Calculated properties

At the HSE06 level, CaAu8Ga2 (C2/m) shows a calculated band gap of 0.0 eV.

According to GW (G₀W₀@r2SCAN), scheelite-type CaZnF4 has a calculated band gap of 9.9 eV.

At the HSE06 level, K3HoV2O8 (P-3m1) (remark: 4f levels left out) shows a calculated band gap of 5.0 eV.

At the HSE06 level, Li2PbMnF6 (R3, #146) shows a calculated band gap of 5.3 eV.

At the HSE06 level, CoSeS (Pmn21) shows a calculated band gap of 0.0 eV.

According to GW (G₀W₀@r2SCAN), ordered MgSe0.75S0.25 (R3m, #160) has a calculated band gap of 4.7 eV.

At the GW (G₀W₀@r2SCAN) level, SrZnO2 (strontium zincate) (Pna21, #33) shows a calculated band gap of 4.1 eV. Experiment gives SrZnO2 (Pnma) a band gap of 3.95 eV (nanostructure, optical absorption edge).

According to r²SCAN, Nb4NiB (P4/mcc, #124) has a calculated band gap of 0.0 eV.

At the HSE06 level, CdGeAsP (I212121, #24) shows a calculated band gap of 1.1 eV.

At the HSE06 level, SmCrO4 (I4122) (remark: 4f levels left out) shows a calculated band gap of 2.1 eV.

At the HSE06 level, Mg3VO4 (Cmmm, #65) shows a calculated band gap of 3.2 eV.

According to GW (G₀W₀@r2SCAN), Al2MoO6 (P42/mnm) has a calculated band gap of 2.5 eV.

At the HSE06 level, ZnTeO3 (zinc tellurite) (Pnma, #62) shows a calculated band gap of 4.6 eV.

According to GW (G₀W₀@r2SCAN), CsScMo2O8 (cesium scandium double molybdate) (P-3m1, #164) has a calculated band gap of 6.4 eV.

At the HSE06 level, CsNaOsO4 (I-4, #82) shows a calculated band gap of 2.6 eV.

According to HSE06, Ca2MgAu6 (P-3m1, #164) has a calculated band gap of 0.0 eV.

At the HSE06 level, E-type diytterbium trisulfide shows a calculated band gap of 2.1 eV. Experimentally, Yb2S3 (cubic) has a band gap of 2.38 eV.

According to r²SCAN, BaSr6Ca8 (R-3, #148) has a calculated band gap of 0.0 eV.

At the HSE06 level, SrNb4O8 (Cm, #8) shows a calculated band gap of 0.0 eV.

According to HSE06, Ba4Ir3O10 (P21/c, #14) has a calculated band gap of 0.7 eV.

At the HSE06 level, Cs3La2PaS6 (C2/m, #12) shows a calculated band gap of 0.0 eV.

At the HSE06 level, RbAmTe2 (R-3m) shows a calculated band gap of 0.4 eV.

At the r²SCAN level, Hf6Ru7Ga16 (Fm-3m, #225) shows a calculated band gap of 0.0 eV.

According to HSE06, Ag6MoBr12 (R-3, #148) has a calculated band gap of 0.0 eV.

At the r²SCAN level, ordered Ba1.5Sr0.5Mg (P4mm, #99) shows a calculated band gap of 0.0 eV.

According to HSE06, La6Sb5As (C2/m, #12) has a calculated band gap of 0.0 eV.

At the r2SCAN+rVV10 level, MnSn2Te4 (C2/m) shows a calculated band gap of 0.0 eV.

At the HSE06 level, Rb3Tl2I5 (C2/m, #12) shows a calculated band gap of 3.8 eV.

At the HSE06 level, ordered Cd0.5Zn0.5S (R3m, #160) shows a calculated band gap of 2.4 eV.

According to HSE06, Cs2RuI2F4 (C2/m, #12) has a calculated band gap of 1.6 eV.

According to HSE06, Sr2PdSn (Amm2) has a calculated band gap of 0.0 eV.

According to HSE06, HfAs8O18 (C2/c) has a calculated band gap of 5.2 eV.